Computed values

With HSE, we obtain for a free-standing 2D crystal of In2SbF a calculated E_gap of 1.42 eV.

Calculations on a free-standing 2D crystal of indium gallium selenide (In5GaSe6) (+4.8% biaxial strain in its plane) with rVV10 yield a calculated E_gap of 0.58 eV.

Calculations on a sheet of Hf2Zr3S10 with GGA-PBE yield a calculated E_gap of 1.20 eV.

Calculations on potassium barium silicide (K2BaSi4) [Ima2] with PW91 yield a calculated E_gap of 1.17 eV.

Experiment gives unstrained TaSnS2 (P63/mmc) a band gap of 0 eV (a metal, no gap). With GGA-PBEsol, we obtain for TaSnS2 [P63/mmc] (+2% biaxial strain in the (0001) plane) a calculated E_gap of 0.00 eV.

With HSE06@PBE, we obtain for Zn2SSe [Cm] a calculated E_gap of 2.70 eV.

Calculations on GeSi2O6 [C222] (+3.6% biaxial strain in the (100) plane, other dimensions held) with PBE0@PBE yield a calculated E_gap of 6.70 eV.

Calculations on a free-standing 2D crystal of C (carbon) (-2% uniaxial strain in its plane, at right angles to a shortest lattice vector) with LDA (VWN) yield a calculated E_gap of 0.00 eV.

Calculations on ordered Al0.75In0.25N [P-43m] (P-43m order) with HSE yield a calculated E_gap of 3.77 eV.

With GW (G0W0@PBE), we obtain for Ga2SeS [P-6m2] a calculated E_gap of 2.06 eV.

With GGA-PBEsol, we obtain for ordered Zr0.5Hf0.5O2 [P4/mmm] (on the lattice of ZrTiO4) a calculated E_gap of 3.49 eV.

With GGA-PBEsol, we obtain for Cu2PbSiO6 [R3] (on the lattice of Cu2SnSiO6) a calculated E_gap of 0.00 eV.

Calculations on lanthanum iron silicide (LaFe2Si2) [I4/mmm] with GGA-PBE yield a calculated E_gap of 0.00 eV.

With r²SCAN, we obtain for Ta2Nb2ZrMoN6 [P-6] (on the lattice of Ta2Nb2VMoN6) a calculated E_gap of 0.00 eV.

With GGA-PBEsol, we obtain for zirconium tantalum carbide (ZrTaC2) [P4/mmm] (+2.25% shear strain between [001] and [110]) a calculated E_gap of 0.00 eV.

In experiments on InAs (wurtzite, P63mc), the band gap is 0.44 eV (nanostructure, 300 K, polarized photocurrent spectroscopy). Calculations on wurtzite indium arsenide [P63mc] (at 1 GPa) with HSE yield a calculated E_gap of 0.29 eV.